Calculated properties

monoclinic SrMn$_3$V$_4$O$_{12}$ (C2/m, monoclinic)
functional: PBE+U
a-axis lattice constant: 10.66 angstrom
b-axis length: 7.606 angstrom
c-axis length: 7.463 angstrom
interaxial angle β in the conventional cell: 134.1 °

orthorhombic CaCo$_2$O$_4$ (Pnma, orthorhombic), uniaxial strain ε = -1% along [100]
functional: r²SCAN
a-axis lattice constant: 8.692 angstrom
b-axis length: 2.909 angstrom
c-axis length: 10.30 angstrom
density: 5.662 g/cm^3
mean nearest-neighbor separation: 1.970 angstrom
shortest Ca–X distance (X in the first shell): 2.320 angstrom
lab value: CaCo2O4 (Pnma): a = 8.789, b = 2.901, c = 10.282 Å (powder X-ray diffraction, on the paper's own axes)

Ba2CaTi3O9 (P-3m1)
functional: r²SCAN
a-axis lattice constant: 5.590 angstrom
c-axis length: 6.826 angstrom
density: 5.414 g/cm^3
mean nearest-neighbor separation: 2.133 angstrom

orthorhombic GeTaCSn (Pmm2, orthorhombic), at 10 GPa
functional: GGA-PBE
a-axis lattice constant: 3.151 angstrom
b-axis length: 3.659 angstrom
c-axis length: 6.342 angstrom
density: 8.728 g/cm^3
mean nearest-neighbor separation: 2.211 angstrom
shortest Ta–X distance (X in the first shell): 2.045 angstrom

rhombohedral LaZrBr$_2$ (R3m, rhombohedral), +0.5% (0001) biaxial strain
functional: PBE+D3(BJ)
a-axis lattice constant: 3.707 angstrom
c-axis length: 29.27 angstrom
density: 5.576 g/cm^3
mean nearest-neighbor separation: 2.914 angstrom
shortest Zr–X distance (X in the first shell): 2.787 angstrom
distance from zirconium to the furthest atom in its first coordination sphere: 2.787 angstrom

orthorhombic CoWP (Pnma, orthorhombic), -1.2% (001) biaxial strain
functional: GGA-PBE
a-axis lattice constant: 5.720 angstrom
b-axis length: 3.714 angstrom
c-axis length: 6.824 angstrom
density: 12.54 g/cm^3
mean nearest-neighbor separation: 2.247 angstrom
shortest Co–X distance (X in the first shell): 2.174 angstrom

A15 V$_3$Ga
functional: GGA-PBEsol
a-axis lattice constant: 4.742 angstrom
density: 6.933 g/cm^3
mean nearest-neighbor separation: 2.441 angstrom
lab value: a = 4.818 Å, density 6.64 g/cm³ (x-ray lattice parameters)

monoclinic InGa$_3$O$_6$ (Cm, monoclinic)
functional: GGA-PBE
a-axis lattice constant: 12.55 angstrom
b-axis length: 3.159 angstrom
c-axis length: 6.134 angstrom
density: 5.923 g/cm^3
mean nearest-neighbor separation: 1.930 angstrom
interaxial angle β in the conventional cell: 104.5 °

rhombohedral GaSc$_3$O$_6$ (R$\bar{3}$, rhombohedral), at 12 GPa
functional: GGA-PBE
a-axis lattice constant: 5.219 angstrom
c-axis length: 14.17 angstrom
density: 4.481 g/cm^3
mean nearest-neighbor separation: 2.000 angstrom
shortest Ga–X distance (X in the first shell): 1.987 angstrom
distance from gallium to the furthest atom in its first coordination sphere: 1.987 angstrom

YScNb2O8 (P1)
functional: GGA-PBE
a-axis lattice constant: 5.145 angstrom
b-axis length: 5.150 angstrom
c-axis length: 5.379 angstrom
density: 5.275 g/cm^3
mean nearest-neighbor separation: 2.014 angstrom
shortest Y–X distance (X in the first shell): 2.202 angstrom

TiHf2NbO8 (P2)
functional: GGA-PBEsol
a-axis lattice constant: 5.555 angstrom
b-axis length: 5.559 angstrom
c-axis length: 5.755 angstrom
density: 6.657 g/cm^3
mean nearest-neighbor separation: 1.993 angstrom
interaxial angle β in the conventional cell: 118.5 °

monoclinic GeSi$_2$O$_6$ (C2, monoclinic), -1.6% (001) biaxial strain
functional: GGA-PBEsol
a-axis lattice constant: 8.527 angstrom
b-axis length: 4.852 angstrom
c-axis length: 5.542 angstrom
density: 3.256 g/cm^3
mean nearest-neighbor separation: 1.638 angstrom
shortest Ge–X distance (X in the first shell): 1.739 angstrom

orthorhombic Pb$_3$HfF$_{10}$ (Pmmm, orthorhombic)
functional: GGA-PBE
a-axis lattice constant: 3.822 angstrom
b-axis length: 6.923 angstrom
c-axis length: 7.670 angstrom
density: 8.101 g/cm^3
mean nearest-neighbor separation: 2.349 angstrom

CrAu4 (I4/m), no spin
functional: GGA-PBE
a-axis lattice constant: 6.443 angstrom
c-axis length: 4.030 angstrom
density: 16.67 g/cm^3
mean nearest-neighbor separation: 2.811 angstrom

hexagonal Pd$_6$GeSi$_2$ (P$\bar{6}$, hexagonal), uniaxial strain ε = +2% along [0001]
functional: r²SCAN
a-axis lattice constant: 6.505 angstrom
c-axis length: 3.570 angstrom
density: 9.740 g/cm^3
mean nearest-neighbor separation: 2.481 angstrom
shortest Pd–X distance (X in the first shell): 2.426 angstrom
distance from palladium to the furthest atom in its first coordination sphere: 2.944 angstrom

TiWO5 (Pmn21), at 6 GPa
functional: GGA-PBEsol
a-axis lattice constant: 3.763 angstrom
b-axis length: 3.800 angstrom
c-axis length: 12.39 angstrom
density: 5.842 g/cm^3
mean nearest-neighbor separation: 1.809 angstrom

orthorhombic LuCoB$_4$ (Pbam, orthorhombic)
functional: GGA-PBE
a-axis lattice constant: 5.836 angstrom
b-axis length: 11.30 angstrom
c-axis length: 3.318 angstrom

monoclinic PbCdS$_2$ (Cm, monoclinic), at 1.5 GPa
functional: r²SCAN+rVV10
a-axis lattice constant: 11.57 angstrom
b-axis length: 3.887 angstrom
c-axis length: 4.077 angstrom
density: 6.950 g/cm^3
mean nearest-neighbor separation: 2.671 angstrom
shortest Pb–X distance (X in the first shell): 2.825 angstrom

orthorhombic Ni$_2$GeSi (Pmm2, orthorhombic)
functional: GGA-PBEsol
a-axis lattice constant: 3.161 angstrom
b-axis length: 3.213 angstrom
c-axis length: 4.754 angstrom
density: 7.502 g/cm^3
mean nearest-neighbor separation: 2.343 angstrom
shortest Ni–X distance (X in the first shell): 2.312 angstrom

InSb
functional: GGA-PBE
a-axis lattice constant: 6.636 angstrom
density: 5.377 g/cm^3
mean nearest-neighbor separation: 2.873 angstrom
lab value: a = 6.49 Å (zincblende, 298 K), density 5780 kg/m³ (zincblende, 298 K)

monoclinic SnSi$_4$Ge$_5$ (Cm, monoclinic)
functional: GGA-PBE
a-axis lattice constant: 13.38 angstrom
b-axis length: 4.037 angstrom
c-axis length: 9.894 angstrom
density: 4.238 g/cm^3
mean nearest-neighbor separation: 2.441 angstrom
interaxial angle β in the conventional cell: 119.4 °

h-BN
functional: rev-vdW-DF2
a-axis lattice constant: 2.513 angstrom
c-axis length: 6.567 angstrom
density: 2.296 g/cm^3
mean nearest-neighbor separation: 1.451 angstrom
lab value: a = 2.5, c = 6.6 Å (hexagonal (h-BN)), density 2.27 g/cm³ (hexagonal, theoretical density)

orthorhombic PbZrO$_3$ (Amm2, orthorhombic)
functional: GGA-PBE
a-axis lattice constant: 4.153 angstrom
b-axis length: 5.914 angstrom
c-axis length: 6.067 angstrom
density: 7.720 g/cm^3
mean nearest-neighbor separation: 2.104 angstrom
shortest Pb–X distance (X any atom): 2.366 angstrom
lab value: a = 4.134, b = 5.89, c = 5.897 Å (diffraction, on the paper's own axes); PbZrO3 (Pbam): density 8.3 g/cm³

Ta2Cr3Si (P63/mmc)
functional: GGA-PBE
a-axis lattice constant: 4.861 angstrom
c-axis length: 8.083 angstrom

TiNi2Al (Fm-3m)
functional: r²SCAN
a-axis lattice constant: 5.847 angstrom
density: 6.387 g/cm^3
mean nearest-neighbor separation: 2.532 angstrom
lab value: a = 5.86 Å (L2_1), density 6.38 g/cm³ (DO3)

tetragonal Zr$_2$CN (P4/mmm, tetragonal), uniaxial strain ε = -3% along [001]
functional: GGA-PBEsol
a-axis lattice constant: 3.281 angstrom
c-axis length: 4.473 angstrom
density: 7.189 g/cm^3
mean nearest-neighbor separation: 2.236 angstrom
shortest C–X distance (X in the first shell): 2.236 angstrom
distance from carbon to the furthest atom in its first coordination sphere: 2.320 angstrom

Ni, treated as non-magnetic
functional: GGA-PBE
a-axis lattice constant: 3.511 angstrom
density: 9.010 g/cm^3
mean nearest-neighbor separation: 2.482 angstrom
lab value: Ni (Fm-3m): density 8.9 g/cm³ (fibre); Ni (fcc, Fm-3m): a = 3.524 Å (298 K)

In4PAs3 (R3m), +4.5% biaxial strain in the (0001) plane
functional: GGA-PBEsol
a-axis lattice constant: 4.462 angstrom
c-axis length: 40.75 angstrom
density: 5.070 g/cm^3
mean nearest-neighbor separation: 2.622 angstrom
shortest In–X distance (X in the first shell): 2.558 angstrom
distance from indium to the furthest atom in its first coordination sphere: 2.697 angstrom

rhombohedral In$_2$TeS (R$\bar{3}$m, rhombohedral), at 0.5 GPa
functional: GGA-PBEsol
a-axis lattice constant: 4.157 angstrom
c-axis length: 19.98 angstrom
density: 6.485 g/cm^3
mean nearest-neighbor separation: 2.873 angstrom
shortest Te–X distance (X in the first shell): 3.028 angstrom
distance from tellurium to the furthest atom in its first coordination sphere: 3.028 angstrom

monoclinic Ba$_2$CaB$_2$O$_6$ (C2/m, monoclinic), -2% (001) biaxial strain
functional: GGA-PBEsol
a-axis lattice constant: 9.462 angstrom
b-axis length: 5.315 angstrom
c-axis length: 6.650 angstrom
density: 4.865 g/cm^3
mean nearest-neighbor separation: 1.708 angstrom
shortest O–X distance (X in the first shell): 1.381 angstrom
lab value: Ba2CaB2O6 (C2/m): a = 9.636, b = 5.432, c = 6.635 Å (crystal structure determination by diffraction, on the paper's own axes)

rhombohedral Li$_4$TaBiNb$_2$O$_{12}$ (R3, rhombohedral), uniaxial strain ε = +3% along [0001]
functional: GGA-PBEsol
a-axis lattice constant: 5.134 angstrom
c-axis length: 28.64 angstrom
density: 6.063 g/cm^3
mean nearest-neighbor separation: 1.951 angstrom
shortest Li–X distance (X in the first shell): 1.958 angstrom
distance from lithium to the furthest atom in its first coordination sphere: 2.256 angstrom

monoclinic KCrV$_2$O$_7$ (P2/c, monoclinic)
functional: PBE+U
a-axis lattice constant: 8.353 angstrom
b-axis length: 4.938 angstrom
c-axis length: 6.977 angstrom
interaxial angle β in the conventional cell: 101.6 °